NiAs-type MgTe, +1.5% biaxial strain parallel to (0001) by evGW0@r2SCAN -> computed smallest valence-to-conduction band gap at the same k-point 2.978 eV; vs experiment: unstrained MgTe (F-43m): band gap = 3.6 eV
MgBaC2O6 in No. 148, cell parameters taken from SrMgC2O6 by HSE06 hybrid DFT -> computed smallest valence-to-conduction band gap at the same k-point 6.397 eV
RhTiAs in No. 216, under uniaxial strain of +2% in the [111] direction, other dimensions fixed by evGW@r2SCAN -> computed smallest valence-to-conduction band gap at the same k-point 1.745 eV
SnAgCuSrSSe3 in No. 1 by r2SCAN meta-GGA -> computed smallest valence-to-conduction band gap at the same k-point 0.844 eV
AlScN2 in No. 12, [100] axis strained uniaxially by +1% by HSE06 hybrid DFT -> computed smallest valence-to-conduction band gap at the same k-point 2.780 eV
GaPSe4 in No. 112, at 0.5 GPa by HSEsol+SOC -> computed smallest valence-to-conduction band gap at the same k-point 2.501 eV
TiZrO4 in No. 5, +1.5% biaxial strain parallel to (001) by SCAN -> computed smallest valence-to-conduction band gap at the same k-point 3.591 eV; vs experiment: unstrained TiZrO4 (alloy, Pbcn): band gap = 3.65 eV (diffuse reflectance at room temperature)
Mg3Te2S in No. 9, at 1.5 GPa by HSE06 hybrid DFT -> computed smallest valence-to-conduction band gap at the same k-point 3.311 eV
Bi2Se3 in No. 11 by SCAN+rVV10 -> computed smallest valence-to-conduction band gap at the same k-point 1.042 eV; vs experiment: Bi2Se3 (tetradymite, R-3m): band gap = 0.27 eV (298 K)
TaSrNO2 in No. 99 by HSE06 hybrid DFT -> computed smallest valence-to-conduction band gap at the same k-point 2.719 eV; vs experiment: TaSrNO2 (I4/mcm): band gap = 2.1 eV
CdAg2GeTe4 in No. 82 by HSE06 hybrid DFT -> computed smallest valence-to-conduction band gap at the same k-point 0.796 eV
Ga2ZnSeSTe2 in No. 1, (100) in-plane biaxial strain of -3%, no out-of-plane cell relaxation by MS2 -> computed smallest valence-to-conduction band gap at the same k-point 1.735 eV
KBC in No. 187 by MN12-SX -> computed smallest valence-to-conduction band gap at the same k-point 1.546 eV
CdMg3O4 in No. 123, cell parameters taken from Mg3ZnO4 by r2SCAN+rVV10 -> computed smallest valence-to-conduction band gap at the same k-point 4.318 eV
Ga2LiNaS4 in No. 82 by HSE06 hybrid DFT -> computed smallest valence-to-conduction band gap at the same k-point 4.064 eV
SnGaInSrO6 in No. 146, cell parameters taken from SrAlInSnO6 by GW (G0W0 from r2SCAN) -> computed smallest valence-to-conduction band gap at the same k-point 3.922 eV
LuCaNaH6 in No. 174, (0001) in-plane biaxial strain of -1.5%, no out-of-plane cell relaxation by HSE06 hybrid DFT -> computed smallest valence-to-conduction band gap at the same k-point 4.808 eV
TlKI2 in No. 160, cell parameters taken from RbTlI2 by DFT (PBEsol) -> computed smallest valence-to-conduction band gap at the same k-point 2.717 eV
zinc-blende CdS, [001] axis strained uniaxially by -1% by HSE06 hybrid DFT -> computed smallest valence-to-conduction band gap at the same k-point 1.874 eV; vs experiment: unstrained CdS (zincblende, F-43m): band gap = 2.4 eV (300 K, direct)
CdMg3ZnS2Te3 in Cm, -0.8% biaxial strain in the (001) plane by HISS -> computed smallest valence-to-conduction band gap at the same k-point 2.577 eV
PdTl2Cl3Br in No. 38, [001] axis strained uniaxially by +0.8% by r2SCAN meta-GGA -> computed smallest valence-to-conduction band gap at the same k-point 1.612 eV
In2C3N6 in No. 12 by evGW0@r2SCAN -> computed smallest valence-to-conduction band gap at the same k-point 3.174 eV
Ba2Sr2AsSbI2 in P2/m by HSE06 hybrid DFT -> computed smallest valence-to-conduction band gap at the same k-point 1.599 eV
Zr2SiGeO8 in I-4m2, +2% biaxial strain in the (110) plane, other dimensions held by DFT (PBEsol) -> computed smallest valence-to-conduction band gap at the same k-point 4.494 eV
Ge2Bi2Te5 in No. 160 by HSE06 hybrid DFT -> computed smallest valence-to-conduction band gap at the same k-point 0.553 eV
BeZnSeTe in Pmm2, +0.5% uniaxial strain along [001] by r2SCAN meta-GGA -> computed smallest valence-to-conduction band gap at the same k-point 1.914 eV
Al5InP3Sb3 in No. 156 by r2SCAN meta-GGA (remark: doubtful: the gap is so narrow that the bands may be crossed or inverted) -> computed smallest valence-to-conduction band gap at the same k-point 0.126 eV
CdRbCl3 in No. 194, -0.75% biaxial strain parallel to (10-10) by TASK -> computed smallest valence-to-conduction band gap at the same k-point 5.680 eV
HfZr2GeO8 in Cmm2 by HSE06 hybrid DFT -> computed smallest valence-to-conduction band gap at the same k-point 4.088 eV
Mg4SSeTe2 in No. 160 by HISS -> computed smallest valence-to-conduction band gap at the same k-point 2.789 eV
Zn2HgBeS4 in No. 160, [1-100] axis strained uniaxially by +1.5% by DFT-LDA -> computed smallest valence-to-conduction band gap at the same k-point 0.812 eV
Ca2LiNTe in No. 123 by HSE06 hybrid DFT -> computed smallest valence-to-conduction band gap at the same k-point 1.345 eV